Calculated properties

* Al$_{0.67}$Sc$_{0.33}$N in the zinc blende structure with magnesium occupying 18.8% of the cation sites and compensating vacancies at 6.25% of the nitrogen sites, zero external stress, random alloy modelled by one Al$_{23}$Sc$_{16}$Mg$_{9}$N$_{45}$ SQS: GGA-PBEsol (remark: not checked against measurements) a-axis lattice constant 4.627 Å
* rs-MgO (16-f.u. supercell, 1 Mg replaced with Be), (001)-oriented film under +2% biaxial strain, monoclinic Cm phase, pseudocubic axes with a ≤ b: r2SCAN+rVV10 (remark: not checked against measurements) a-axis lattice constant 4.258 Å, b-axis length 4.258 Å, cell length c 4.126 Å, V per formula unit 18.70 Å3, maximum deviation of the cell angles from 90° 0.2 °
* Ga-substituted AlN in the zinc blende structure, with a Ga cation site fraction of 50%, zero external stress, random alloy modelled by one Al$_{24}$Ga$_{24}$N$_{48}$ SQS: r2SCAN+rVV10 a-axis lattice constant 4.427 Å
* layered hexagonal AlN doped with 25 cat% B, held flat, zero external stress, random alloy modelled by one Al$_{36}$B$_{12}$N$_{48}$ SQS: r2SCAN+rVV10 (remark: not checked against measurements) a-axis lattice constant 3.044 Å, c-axis length 4.675 Å
* Y,Ta-codoped polar orthorhombic Hf$_{0.5}$Zr$_{0.5}$O$_{2}$ (Pca2₁) with 6.25% Y and 6.25% Ta on the cation sites, (001) film, 0% epitaxial strain, one Hf$_{14}$Zr$_{14}$Y$_{2}$Ta$_{2}$O$_{64}$ SQS supercell: r2SCAN+rVV10 (remark: not checked against measurements) a-axis lattice constant 5.255 Å, b-axis lattice constant 5.050 Å, c-axis length 5.073 Å
* Er-substituted AlN in the zinc blende structure, with an Er cation site fraction of 41.7%, zero external stress, random alloy modelled by one Al$_{28}$Er$_{20}$N$_{48}$ SQS: GGA-PBEsol (remark: not checked against measurements) a-axis lattice constant 4.702 Å
* wurtzite Al0.67Sc0.33N with In on 8.33% of the cation sites, stress-free, one quasi-random Al28Sc16In4N48 cell: r²SCAN (remark: not checked against measurements) a-axis lattice constant 3.296 Å, c-axis length 5.089 Å
* boron-doped wurtzite Ga$_{0.75}$Sc$_{0.25}$N (8.33% of cation sites), zero external stress, random alloy modelled by one Ga$_{32}$Sc$_{12}$B$_{4}$N$_{48}$ SQS: HSE (remark: not checked against measurements) a-axis lattice constant 3.254 Å, c-axis length 5.134 Å
* ZrO$_{2}$ (polar orthorhombic, No. 29) doped with Nb on 12.5% of cation sites and N on 6.25% of anion sites, zero external stress, random alloy modelled by one Zr$_{28}$Nb$_{4}$O$_{60}$N$_{4}$ SQS: LDA (remark: not checked against measurements) a-axis lattice constant 5.200 Å, b-axis lattice constant 4.993 Å, c-axis length 5.021 Å
* boron-doped wurtzite GaN (8.33% of cation sites), (0001) film, -2% epitaxial strain, one Ga$_{44}$B$_{4}$N$_{48}$ SQS supercell: LDA (remark: not checked against measurements) a-axis lattice constant 3.039 Å, c-axis length 5.109 Å
* perovskite-type SrTiO$_{3}$/BaTiO$_{3}$ superlattice with (001) interfaces, 1 and 3 cation planes in turn, stress-free, space group Cm, pseudocubic axes a ≤ b: GGA-PBEsol (remark: not checked against measurements) a-axis lattice constant 3.964 Å, b-axis length 3.964 Å, cell length c 3.968 Å, V per formula unit 62.36 Å3, average bond angle at the anions bridging octahedra 173.0 °, maximum deviation of the cell angles from 90° 0.1 °
* YPd$_{2}$In (Fm$\bar{3}$m): RPBE (remark: the lattice has imaginary phonons at 295 K in one or more functionals) cell parameter a 6.872 Å
* rock salt Al0.83Sc0.17N with compensating vacancies on 2.08% of the cation sites and compensating vacancies on 2.08% of the N sites, zero external stress, random alloy modelled by one Al$_{39}$Sc$_{8}$N$_{47}$ SQS: r²SCAN a-axis lattice constant 4.141 Å
* Sc$_{3}$PbC (Pm$\bar{3}$m): r²SCAN cell parameter a 4.546 Å; vs measured: a = 4.528 Å (cubic antiperovskite)
* wurtzite GaN with Be on 4.17% of the cation sites and Sn on 4.17% of the cation sites, stress-free, one quasi-random Ga44Be2Sn2N48 cell: LDA (remark: not checked against measurements) a-axis lattice constant 3.152 Å, c-axis length 5.137 Å
* rutile TiO2 with 1 Si for Ti in 8 formula units, (101) film clamped to the lattice of IrO2, space group P-1, the ideal rutile cell's axes: r2SCAN+rVV10 (remark: not checked against measurements) a-axis lattice constant 4.602 Å, b-axis length 4.474 Å, cell length c 2.924 Å, V per formula unit 30.10 Å3, maximum deviation of the cell angles from 90° 0.5 °
* stage-1 LiC$_{6}$: RPBE cell parameter a 4.3426 Å, unit cell dimension c 3.8658 Å; vs measured: a = 4.305 Å (X-ray powder diffraction)
* Au (Fm-3m): GGA-PBEsol cell parameter a 4.0826 Å; vs measured: a = 4.078 Å (fcc, 298 K)
* (Mg, Si)-codoped w-AlN with Mg on 25% and Si on 25% of cation sites, zero external stress, random alloy modelled by one Al$_{24}$Mg$_{12}$Si$_{12}$N$_{48}$ SQS: GGA-PBEsol (remark: not checked against measurements) a-axis lattice constant 3.134 Å, c-axis length 4.992 Å
* scandium-doped wurtzite GaN (41.7% of cation sites), (0001) film, +2% epitaxial strain, one Ga$_{28}$Sc$_{20}$N$_{48}$ SQS supercell: LDA (remark: not checked against measurements) a-axis lattice constant 3.369 Å, c-axis length 4.967 Å
* perovskite SrTiO$_{3}$ with 1 Sr replaced by Ba in a supercell of 4 formula units, stress-free, space group Pm, pseudocubic axes a ≤ b ≤ c: r2SCAN+rVV10 (remark: not checked against measurements; a lower form of the perovskite cell exists) a-axis lattice constant 3.917 Å, b-axis length 3.928 Å, cell length c 3.928 Å, V per formula unit 60.43 Å3, average bond angle at the anions bridging octahedra 175.4 °, maximum deviation of the cell angles from 90° 0.1 °
* (Ca, Hf)-codoped w-AlN with Ca on 16.7% and Hf on 16.7% of cation sites, (0001) film, +2% epitaxial strain, one Al$_{32}$Ca$_{8}$Hf$_{8}$N$_{48}$ SQS supercell: GGA-PBEsol (remark: not checked against measurements) a-axis lattice constant 3.369 Å, c-axis length 5.015 Å
* wurtzite Al0.75Sc0.25N with Ca on 4.17% of the cation sites and Hf on 4.17% of the cation sites, stress-free, one quasi-random Al32Sc12Hf2Ca2N48 cell: LDA (remark: not checked against measurements) a-axis lattice constant 3.253 Å, c-axis length 4.955 Å
* rutile phase of TiO$_{2}$, (100) film strained 50% of the way to the lattice of RhO2, space group Pnnm, the ideal rutile cell's axes: LDA (remark: not checked against measurements) a-axis lattice constant 4.531 Å, b-axis length 4.490 Å, cell length c 2.990 Å, V per formula unit 30.42 Å3
* magnesium-doped wurtzite ZnO (50% of cation sites), (0001) film, +2% epitaxial strain, one Zn$_{24}$Mg$_{24}$O$_{48}$ SQS supercell: GGA-PBEsol (remark: not checked against measurements) a-axis lattice constant 3.320 Å, c-axis length 5.022 Å
* cubic zinc-blende AlN with 12.5% of the cations substituted by Be and 12.5% by Si, zero external stress, random alloy modelled by one Al$_{36}$Be$_{6}$Si$_{6}$N$_{48}$ SQS: r²SCAN (remark: not checked against measurements) a-axis lattice constant 4.300 Å
* (Be, Si)-codoped w-GaN with Be on 8.33% and Si on 8.33% of cation sites, zero external stress, random alloy modelled by one Ga$_{40}$Be$_{4}$Si$_{4}$N$_{48}$ SQS: LDA (remark: not checked against measurements) a-axis lattice constant 3.106 Å, c-axis length 5.065 Å
* wurtzite ZnO with Li on 25% of the cation sites and Al on 25% of the cation sites, stress-free, one quasi-random Zn24Li12Al12O48 cell: HSE (remark: not checked against measurements) a-axis lattice constant 3.179 Å, c-axis length 5.055 Å
* Sc-doped wurtzite AlN with Sc on 41.7% of cation sites, filling adjacent (0001) planes one after another, supercell of Al$_{28}$Sc$_{20}$N$_{48}$, σ$_{ij}$ = 0 for all components: LDA a-axis lattice constant 3.247 Å, c-axis length 5.096 Å
* wurtzite AlN with Zn on 16.7% of the cation sites and Zr on 16.7% of the cation sites, (0001) film at +3% biaxial strain, one quasi-random Al32Zn8Zr8N48 cell: r2SCAN+rVV10 (remark: not checked against measurements) a-axis lattice constant 3.317 Å, c-axis length 4.909 Å
* rutile phase of TiO$_{2}$, (001)-oriented film under +2% epitaxial strain, I$\bar{4}$ symmetry, axes of the ideal rutile cell, a ≤ b: GGA-PBEsol (remark: not checked against measurements) a-axis lattice constant 4.685 Å, b-axis length 4.685 Å, cell length c 2.910 Å, V per formula unit 31.94 Å3
* gallium-doped wurtzite Al$_{0.75}$Sc$_{0.25}$N (8.33% of cation sites), (0001) film, +3% epitaxial strain, one Al$_{32}$Sc$_{12}$Ga$_{4}$N$_{48}$ SQS supercell: GGA-PBEsol (remark: not checked against measurements) a-axis lattice constant 3.326 Å, c-axis length 4.835 Å